First-principles data

According to HSE06 hybrid DFT, tetragonal Mn2AgSnSe4 (I-42m, no. 121) (remark: doubtful: the cells may be in different spin or electronic states, so their differences needn't come from the stated change) has a largest atomic spin magnetic moment of 4.458 Bohr magnetons. According to r2SCAN meta-GGA, orthorhombic MgNiO2 (Pmmm, no. 47) has a largest atomic spin magnetic moment of 1.532 Bohr magnetons. At the DFT (PBEsol) level, wolframite nickel(II) tungstate (pressurized to 8 GPa) shows a largest atomic spin magnetic moment of 1.478 Bohr magnetons. In the lab, NiWO4 (P2/c) shows an ordered moment of 2.25 μB (for Ni, by neutron diffraction, on a single crystal). At the DFT-LDA level, orthorhombic CsAuMnTe2 (Cmme, no. 67) (parallel spin alignment) shows a largest atomic spin magnetic moment of 4.406 Bohr magnetons. At the vdW-DF2 level, SmOF (P4/nmm) shows a largest atomic spin magnetic moment of 4.914 Bohr magnetons. According to HSE06 hybrid DFT, orthorhombic TiVCr2N4 (Pmmm, no. 47) (pressurized to 2 GPa) (remark: doubtful) has a largest atomic spin magnetic moment of 2.721 Bohr magnetons. According to PBEsol+SOC, cubic Na2UBr6 (Fm-3m, no. 225) has a largest atomic spin magnetic moment of 1.658 Bohr magnetons and a maximum on-site orbital magnetic moment (absolute value) of 3.214 Bohr magnetons. At the HSE06 hybrid DFT level, orthorhombic LaMn2SiN (Cmcm, no. 63) (+0.75% uniaxial deformation along [100]) shows a largest atomic spin magnetic moment of 3.917 Bohr magnetons. At the r2SCAN meta-GGA level, monoclinic CuMnOF3 (P2_1, no. 4) shows a largest atomic spin magnetic moment of 3.800 Bohr magnetons. According to r2SCAN meta-GGA, tetragonal CoPt2Pd5 (I4/mmm, no. 139) (ferromagnetic (101) planes stacked antiferromagnetically) has a largest atomic spin magnetic moment of 2.379 Bohr magnetons. According to LDA+U, InCrBF6 (P1) (spins up-up-down) has a largest atomic spin magnetic moment of 3.779 Bohr magnetons and an energy relative to the ferromagnetically initialized state of 0.059 meV per Cr atom. At the HSE12s level, trigonal plutonium(III) oxysulfide (P-3m1, no. 164) shows a largest atomic spin magnetic moment of 4.425 Bohr magnetons. According to sX-LDA, NdSb2O4Cl (P4/mmm) has a largest atomic spin magnetic moment of 2.681 Bohr magnetons. According to HSE06 hybrid DFT, monoclinic Sr2VNbO6 (C2/m, no. 12) (ferromagnetic (010) planes stacked antiferromagnetically) (remark: doubtful) has a largest atomic spin magnetic moment of 1.486 Bohr magnetons. At the MN15-L level, hexagonal HCoOCl (P6_3mc, no. 186) (parallel spin alignment) shows a largest atomic spin magnetic moment of 2.760 Bohr magnetons. According to r²SCANh, tetragonal ErAsO4 (I4_1/a, no. 88) has a largest atomic spin magnetic moment of 2.978 Bohr magnetons.